Calculated properties

- Ga4AsPSb2 in I-4: SCAN directional harmonic mean hole mass ⟨1/m$_{h}$*⟩⁻¹ 0.083 mₑ
- Zn4STe3 in P3m1: GGA-PBEsol K$_{0}$ 54 GPa
- PtPdIn intermetallic in C2/m, #12: HISS frequency of the lowest Γ-point optical mode (negative values denote imaginary frequencies) 73.02 cm^-1
- zinc-blende aluminium nitride, at 4 GPa: vdW-DF2 mean atomic volume 10.7 Å^3/atom; vs observed: AlN (P63mc) at ambient pressure: volume = 10.43 Å³/atom (diffraction)
- YZnGa5 in P4/mmm: SevenNet-0 (machine-learned potential) elastic stiffness c44 7.55 GPa, Poisson's ratio (Voigt–Reuss–Hill average) 0.419, longitudinal wave velocity of the polycrystalline aggregate 3.286 km/s, speed of sound (shear waves, polycrystal) 1.230 km/s, Θ$_{D}$ (elastic) 154.8 K
- W$_{2}$MoPd intermetallic in P4/mmm, #123: PET-MAD-S 1.6 (machine-learned potential) ΔE$_{f}$ 0.24 eV/atom
- LiZrPtGa intermetallic in F$\bar{4}$3m, #216, +1.5% biaxial strain in the (001) plane: r²SCAN ΔE vs. the undeformed cell 3.650 meV per atom, direction-averaged in-plane stress σ$_{ip}$ (positive for tension) 2.594 GPa
- Y$_{2}$Pt$_{2}$Ag intermetallic in Immm, #71, on the lattice of Y2Pt2Cu: r²SCAN (remark: doubtful: the average over energy may be far from the value at the Fermi level itself, and can even change the other way) electronic density of states near the Fermi level (within about 0.2 eV) 0.535 states/eV per atom
- LiNbSO6 in R3: r²SCAN (remark: doubtful: two programs disagree under PBEsol) ΔE$_{f}$ -1.83 eV/atom
- cesium potassium fluoride (CsK$_{4}$F$_{5}$) in C2/m, #12: PBEsol+D3(BJ) electron effective mass 0.49 mₑ
- BaPtZn2Ge in I4mm: r²SCAN electronic density of states near the Fermi level (within about 0.2 eV) 0.382 states/eV per atom, direction-averaged Drude plasma frequency 4.367 eV, in-plane Drude plasma frequency 4.036 eV, ω$_{p}$ ∥ c 4.963 eV, directionally averaged resistivity–mean free path product 18.60 10⁻¹⁶ Ω m², ρλ figure of merit for basal-plane transport 18.65 10⁻¹⁶ Ω m²
- vanadium iron aluminum silicide (VFe$_{4}$AlSi$_{2}$) in R$\bar{3}$m, #166: r²SCAN ΔE$_{f}$ -0.36 eV/atom
- NbV$_{3}$Pd$_{8}$ intermetallic in C2/m, #12: vdW-DF electronic density of states near the Fermi level (within about 0.4 eV) 0.801 states/eV per atom
- CaCdF4 in Pmmn, 2 + 2 superlattice: HSE06+BSE electron–hole binding energy of the lowest direct excitonic state 1.238 eV, optical gap (lowest bright exciton) 5.498 eV, n(589 nm) with excitonic effects 1.607
- L12 TaIr$_{3}$ in Pm$\bar{3}$m, #221: rMS-RPBEl electronic density of states near the Fermi level (within about 0.2 eV) 0.340 states/eV per atom, avg. Fermi velocity v$_{F}$ 6.334 10⁵ m/s
- BaLa2Se3 in P-3m1: HSE (remark: without LO-TO splitting) maximum zone-center phonon frequency (no LO-TO splitting) 187 cm^-1
- sodium lithium zirconium selenide (NaLiZrSe$_{3}$) in C2/m, #12, +1.6% biaxial strain in the (001) plane, other dimensions held: HSE calculated E$_{g}$^dir 2.205 eV, ΔE vs. the undeformed cell 3.675 meV per atom, direction-averaged in-plane stress σ$_{ip}$ (positive for tension) 1.587 GPa
- Li2SnGeSe4 in Cm: r²SCAN (remark: doubtful) directional harmonic mean hole mass ⟨1/m$_{h}$*⟩⁻¹ 0.495 mₑ
- diantimony trioxide in P2$_{1}$/c, #14: HSEsol calculated energy gap 3.26 eV; vs observed: Sb2O3 (phase not stated): band gap = 4.2 eV
- Ni$_{5}$AuSn$_{6}$ intermetallic in R$\bar{3}$, #148, at 12 GPa: DFT-LDA mean atomic volume 16.1 Å^3/atom
- zinc-blende GaN in F-43m: HSE06+BSE n(589 nm) with excitonic effects 2.456; vs observed: refractive index = 2.5 (zincblende, at 413 nm)
- hafnium indium nitride (Hf$_{2}$InN) in R3m, #160: mBEEF electronic density of states near the Fermi level (within about 0.2 eV) 0.348 states/eV per atom, avg. Fermi velocity v$_{F}$ 5.116 10⁵ m/s
- MgHg$_{3}$S$_{2}$Te$_{2}$ in Pm, #6, +0.8% biaxial strain in the (001) plane: r²SCAN unit-cell edge length a 7.247 Å, unit cell dimension b 4.442 Å, length of lattice vector c 7.476 Å, density 6.522 g/cc, average nearest-neighbor distance ⟨d$_{NN}$⟩ 2.582 Å, shortest Mg–X distance (X in the first shell) 2.426 Å
- CaLaPdZn$_{2}$ intermetallic in Imm2, #44, -1.2% biaxial strain in the (100) plane: SevenNet-l3i5 (machine-learned potential) (remark: without LO-TO splitting) maximum zone-center phonon frequency (no LO-TO splitting) 227 cm^-1
- TiNbMo in Imma: vdW-DF-C09 electronic density of states near the Fermi level (within about 0.2 eV) 1.124 states/eV per atom
- yttrium gallium oxide (YGaO$_{3}$) in R3c, #161: GGA-PBEsol ε$_{s}$ 18.2
- rhombohedral perovskite potassium niobium oxide, +2% biaxial strain in the (11-20) plane: r²SCAN frequency of the lowest Γ-point optical mode (negative values denote imaginary frequencies) 163.8 cm^-1, average ε$_{∞}$ 4.659, polarization-averaged long-wavelength refractive index 2.159; vs observed: unstrained KNbO3 (Amm2): electronic permittivity = 4.69, refractive index = 2.3
- ZrAuAl intermetallic in F$\bar{4}$3m, #216: GW (G0W0@r²SCAN) calculated E$_{g}$^dir 0.966 eV
- Pt$_{3}$Li$_{2}$ intermetallic in P$\bar{3}$m1, #164: GGA-PBEsol K$_{0}$ 151 GPa
- GaAl$_{4}$P$_{2}$As$_{3}$ in I$\bar{4}$m2, #119, +1.5% uniaxial strain along [110], other dimensions held: r²SCAN average nearest-neighbor distance ⟨d$_{NN}$⟩ 2.428 Å, shortest Ga–X distance (X in the first shell) 2.403 Å, longest Ga–neighbour distance in the first coordination sphere 2.403 Å
- VCu intermetallic in Pmma, #51: GGA-PBEsol ΔE$_{f}$ 0.10 eV/atom
- Mg$_{4}$Cd$_{2}$TeSe$_{5}$ in P1, #1, +2% uniaxial strain along [001]: r²SCAN ε$_{s}$ 7.9